Calculated properties

ZnGdPtGe2 in I-4m2 by PBEsol => volume per atom 17.8 Å³/atom
D1a Ni4Mo, -1.5% biaxial strain in the (001) plane by LDA => volume per atom 10.8 Å³/atom [experiment: unstrained Ni4Mo (I4/m): volume = 11.66 Å³/atom (diffraction)]
α-quartz SiO2 in P3221 by non-SCC DFTB (tight binding) => volume per atom 12.3 Å³/atom [experiment: volume = 12.58 Å³/atom (diffraction)]
InAu in P63/mmc by OFR2 => volume per atom 22.0 Å³/atom
TcCsRb2O4 in I-4 by r2SCAN+D3(BJ) => volume per atom 21.9 Å³/atom
BaYSb in P4/nmm by r2SCAN => volume per atom 36.6 Å³/atom
CsInTe2 in I-4m2 by PBEsol => volume per atom 38.9 Å³/atom [experiment: CsInTe2 (C2/c): volume = 42.56 Å³/atom (293 K, diffraction)]
MgTe in F-43m by r2SCAN+rVV10 => volume per atom 33.4 Å³/atom [experiment: MgTe (P63mc): volume = 32.42 Å³/atom (diffraction)]
HgZn4Se2Te3 in R3m by HISS => volume per atom 27.3 Å³/atom
In4NAs3 in Pmm2 by HSE06 => volume per atom 24.6 Å³/atom
chalcopyrite silver indium ditelluride, at 0.5 GPa by rMS-RPBEl => volume per atom 33.9 Å³/atom [experiment: AgInTe2 (I-42d) at ambient pressure: volume = 33.02 Å³/atom (diffraction)]
Sn5GeSi3C in Cm, -3% biaxial strain in the (001) plane by PET-OMat-S (machine-learned potential) => volume per atom 24.7 Å³/atom